At the HSE06@PBE level, Mg₂GeSiO₆ (#146) shows a calculated E_gap of 6.20 eV.

At the DFT (PBEsol) level, TiYAl₂O₆ (#123) (pressure: 20 GPa) shows a DOS near EF (about ±0.2 eV) of 0.259 states/eV per atom, a spin polarization P close to the Fermi level of 98.21 % and a largest on-site spin moment of 0.952 μ_B.

According to DFT (PBE), LiLa2RuO6 (P21/c) (remark: not the ground state) has a V/N of 12.6 Å^3/atom. Experimentally, it has a volume of 12.20 Å³/atom (diffraction).

According to MACE-MPA-0 (machine-learned potential), Ga₂AlSb₃ (#119) (-1% biaxial strain parallel to (001)) has a V/N of 29.5 Å^3/atom.

At the DFT (PBE) level, Sc3Fe4Ge2Si2 (Immm) shows a length of lattice vector a of 3.902 Å, a lattice parameter b of 6.646 Å and a c lattice constant of 12.79 Å.

At the DFT-LDA level, indium(II) sulfide (#194) (P63/mmc symmetry prior to optimization) shows a calculated smallest direct gap of 0.546 eV. Experiment gives InS (orthorhombic, Pnnm) a smallest direct gap of 2.58 eV (single crystal, 10 K, optical absorption).

According to DFT (PBE), CuPt-ordered In₂PAs (pressure: 1 GPa) has a V/N of 27.5 Å^3/atom.

According to DFT (PBE), orthorhombic perovskite rubidium niobate (under biaxial strain of -4.5% in the (001) plane, other dimensions fixed) has a strain energy of 54.93 meV/atom and an average in-plane stress (tensile positive) of -14.65 GPa.

At the rev-vdW-DF2 level, PbGeO₂ (#8) (pressure: 2 GPa) shows a conduction-band effective mass of 0.43 m_e.

At the DFT (PBEsol) level, Mn₂AlTaO₆ (#225) (remark: not the ground state) shows a calculated E_gap of 1.07 eV.

At the DFT (PBE) level, LuNi₅ (#191) shows a DOS near EF (about ±0.2 eV) of 1.023 states/eV per atom, a spin polarization P close to the Fermi level of -33.19 % and a largest on-site spin moment of 0.372 μ_B.

At the SevenNet-0 (machine-learned potential) level, cadmium metatitanate (#167) shows an enthalpy of formation of -2.26 eV atom⁻¹. Experiment gives CdTiO3 (R-3) a formation enthalpy of -1231 kJ/mol (298 K, Barin's thermochemical tables).

According to MACE-MPA-0 (machine-learned potential), MnFe₂Co₂ (#69) (under biaxial strain of +2.25% in the (001) plane, other dimensions fixed) (remark: doubtful: it relaxed to a cell whose proportions differ from the given one's by over 8%) has a strain energy of 11.49 meV/atom and an average in-plane stress (tensile positive) of 6.891 GPa.

At the DFT (PBEsol) level, Sn₃Si₃C₂Ge₄ (#25) shows a V/N of 19.9 Å^3/atom.

At the DFT (PBE) level, LaInSb (I41md) shows a V/N of 31.6 Å^3/atom.

According to MACE-MPA-0 (machine-learned potential), AlSc₂InN₄ (#139) has a lowest optical phonon frequency at Γ (imaginary shown as negative) of -167.1 cm⁻¹.

According to HSE06 hybrid DFT, In3GaO6 (R3) has a calculated E_gap of 2.99 eV.

According to HSE06 hybrid DFT, GaAl2SbAs2 (P3m1) has a calculated E_gap of 0.69 eV.

According to DFT-LDA, layered Li2MnO3 (C2/m) (+0.8% uniaxial strain along [010]) has a length of lattice vector a of 4.824 Å, a lattice parameter b of 8.422 Å, a c lattice constant of 4.897 Å, a density of 4.134 g/cc, a mean distance to the closest neighbouring atom of 1.917 Å and a min. O–1NN distance of 1.875 Å. Measurements on Li2MnO3 (C2/m) find a = 4.917, b = 8.507, c = 5.012 Å (6 K, neutron powder diffraction, on the paper's own axes). Measurements on unstrained Li2MnO3 (monoclinic C/2m, C2/m) find a density of 3.868 g/cm³ (powder, pycnometry).

According to AM05, ScZnAlO4 (R3m) (-3% biaxial strain in the (0001) plane) has a calculated smallest direct gap of 3.184 eV.

At the WC level, a sheet of WTe2 (+1% biaxial strain in its plane) shows a valence band maximum below the vacuum level of 4.74 eV.

At the DFT (PBEsol) level, lanthanum scandium oxide (#156) shows a conduction-band effective mass of 1.01 m_e.

According to MACE-MPA-0 (machine-learned potential), Fe₂RhPd (#123) (remark: not the ground state) has a c44 of 95.64 GPa, a Hill-averaged Poisson ratio of 0.320, a longitudinal wave velocity of the polycrystalline aggregate of 5.090 km/s, a transverse elastic wave velocity in the polycrystal of 2.618 km/s and a Debye temperature derived from elastic moduli of 363.7 K.

According to DFT-LDA, FeNiO₂ (#12) (uniaxially strained by +1% along [010], zero transverse strain) has a magnetic moment of 0.00 μB per atom.

At the DFT (PBE) level, ZrW₂TaSi₈ (#21) shows a V/N of 14.7 Å^3/atom.

According to PBEsol+D3(BJ), Al₄SbAs₃ (#215) has a c44 of 47.35 GPa, a Hill-averaged Poisson ratio of 0.282, an empirical Vickers hardness estimate of 5.470 GPa, a longitudinal wave velocity of the polycrystalline aggregate of 5.482 km/s, a transverse elastic wave velocity in the polycrystal of 3.021 km/s and a Debye temperature derived from elastic moduli of 348.6 K.

At the WC level, RuCoNi (I4mm) shows a calculated E_gap of 0.00 eV.

According to DFT (PBE), Sn₃Pb₃Si₂ (#25) (pressure: 2 GPa) has a DOS near EF (about ±0.2 eV) of 0.167 states/eV per atom.

At the DFT (PBEsol) level, cuprite red copper oxide shows a density of 6.270 g/cc, a mean distance to the closest neighbouring atom of 1.832 Å, a length of lattice vector a of 4.232 Å and a mean distance d_avg of the 2 nearest atoms from the Cu site of 1.832 Å. In the lab, Cu2O (Pn-3m) shows a density of 6.1 g/cm³ (cuprite, specific gravity) and a = 4.26 Å (cubic).

According to PET-OMAD-S+D3(BJ) (machine-learned potential), β-GaSe (P63/mmc) (at 0.5 GPa) has a lowest optical phonon frequency at Γ (imaginary shown as negative) of 24.94 cm⁻¹.

According to r2SCAN meta-GGA, zinc metasilicate (#12) has a lowest optical phonon frequency at Γ (imaginary shown as negative) of 110.0 cm⁻¹.

At the DFT-LDA level, BaAg₂Ga (#166) (+1.5% biaxial strain parallel to (0001)) shows a calculated E_gap of 0.00 eV.